First-principles data

The (0001) face of rhombohedral K2PbCr2O8 [R-3m, No. 166] was studied in band alignment (HSE06, as a correction to r²SCAN+rVV10), where its HSE06 min(CBO, VBO) vs. GaAs equals 0.30 eV, its E_v(GaAs) − E_v (HSE06, lowest-energy facet) equals 0.30 eV and its HSE06 CBO vs. GaAs at the lowest-energy facet equals 1.89 eV.
orthorhombic Sc2Cu3 [Cmcm, No. 63] was studied in r2SCAN, where its density equals 5.69 g cm⁻³, its decomposition energy ΔE_d (compound minus competing phases) equals 59 meV per atom, its cohesion energy equals 4.14 eV atom⁻¹ and its density of states at the Fermi level equals 0.70 per eV per atom.
The (11-20) face of hexagonal Th5RuSb3 [P6_3/mcm, No. 193] was studied in r²SCAN+rVV10, where its work function equals 3.66 eV.
Within r²SCAN+U, monoclinic Sr2Ca2MnFe3O12 [Pm, No. 6] is found to have a total magnetic moment per atom of 0.75 Bohr magnetons per atom.
tetragonal Ni4Al [I4/m, No. 87] was studied in r2SCAN, where its shear modulus μ equals 86 GPa and its Young's modulus E equals 226 GPa.
Within r2SCAN, the (1 1 2) face of orthorhombic VNiGe [Pnma, No. 62] is found to have a specific surface energy of 1.91 J m-2.
Within r2SCAN, hexagonal HfOsGe [P-62m, No. 189] is found to have a bulk modulus of 223 GPa.
Ba15YZr4Ti12O48 [Cm] was studied in r2SCAN, where its density equals 5.96 g cm⁻³, its decomposition energy ΔE_d (compound minus competing phases) equals 13 meV per atom and its cohesion energy equals 6.58 eV atom⁻¹.
orthorhombic ScNiGe [Pnma, No. 62] was studied in r2SCAN, where its spin polarization of the current (negative for minority spin) equals 0.00 %, its smallest principal value of the plasma frequency tensor equals 2.82 eV, its largest principal value of the plasma frequency tensor equals 4.45 eV, its product of bulk resistivity and electron mean free path equals 16.9 10⁻¹⁶ Ω m², its resistivity times electron mean free path along the axis where the product is smallest equals 10.6 10⁻¹⁶ Ω m² and its resistivity times electron mean free path along the axis where the product is largest equals 30.7 10⁻¹⁶ Ω m².
The (1 1 4) face of tetragonal Nb5Ga2Sb [I4/mcm, No. 140] was studied in r2SCAN, where its specific surface energy equals 2.18 J m-2.
Within the study of adsorption in HSE06+D4 (starting from r²SCAN's structures), the (1 0 0) face of monoclinic Ti4N [C2/m, No. 12] is found to have a ΔE_ads of H (HSE06-D4) of -1.616 eV.
Within HSE06, tetragonal Sr2ZnN2 [I4/mmm, No. 139] is found to have an average volume per atom of 19.0 Å3/atom. In the lab, it shows a volume of 19.24 Å³/atom (diffraction).
Within r2SCAN, orthorhombic K2Au3Pb [Pmma, No. 51] is found to have a bulk modulus of 33 GPa.
monoclinic Sr2Hf3O8 [C2/m, No. 12] was studied in B3LYP, where its theoretical minimum vertical gap between the valence and conduction bands equals 6.37 eV, its density equals 6.88 g cm⁻³ and its decomposition energy ΔE_d (compound minus competing phases) equals 37 meV per atom.
The (100) surface of CuMnO2 [C2/m] was studied in r²SCAN+U, where its E_ads(H2O) on a metal or metalloid ion equals -0.43 eV, its E_ads(CO) on a metal or metalloid ion equals -0.27 eV and its CO adsorption energy minus H2O adsorption energy on a metal/metalloid cation equals 0.16 eV.
Within r²SCAN+rVV10, cubic La3SbO [Pm-3m, No. 221] is found to have a shear modulus μ of 31 GPa and a Young's modulus E of 83 GPa.
Within r2SCAN, the (3 0 -2) face of monoclinic Hf2Ti3Si4 [P2_1/c, No. 14] is found to have a specific surface energy of 2.26 J m-2.
triclinic Ca7Sn16IrO32 [P1, No. 1] was studied in r2SCAN (remark: the magnetic order is undecided), where its total magnetic moment per atom equals 0.02 Bohr magnetons per atom.
trigonal TlInSe [P31m, No. 157] was studied in r²SCAN+rVV10, where its density equals 7.59 g cm⁻³, its decomposition energy ΔE_d (compound minus competing phases) equals 40 meV per atom, its cohesion energy equals 2.97 eV atom⁻¹ and its density of states at the Fermi level equals 0.05 per eV per atom.
Ga2SnTe [I-42d] was studied in r2SCAN, where its density equals 5.35 g cm⁻³, its decomposition energy ΔE_d (compound minus competing phases) equals 36 meV per atom and its cohesion energy equals 2.99 eV atom⁻¹.
Within r²SCAN+rVV10, tetragonal Al2GeTe [I-42d, No. 122] is found to have a shear modulus μ of 33 GPa and a Young's modulus E of 82 GPa.
Within r2SCAN, the (2 0 1) face of tetragonal TiMo2B2 [P4/mbm, No. 127] (remark: on (201), nearest to B and Ti) is found to have a ΔE‡_diss(H2O*, r²SCAN) of 0.41 eV, an adsorption energy ΔE_ads of H2O dissociated into neighboring fragments, calculated with r2SCAN of -2.18 eV and a TS energy for H2O bond scission calculated with the r2SCAN meta-GGA of -0.552 eV.
Within r2SCAN, the (2 1 -2) face of triclinic Mn6Fe7 [P-1, No. 2] is found to have a specific surface energy of 2.09 J m-2.
The (10-14) face of rhombohedral In2BiTe [R-3m, No. 166] was studied in r²SCAN+rVV10, where its work function equals 4.35 eV.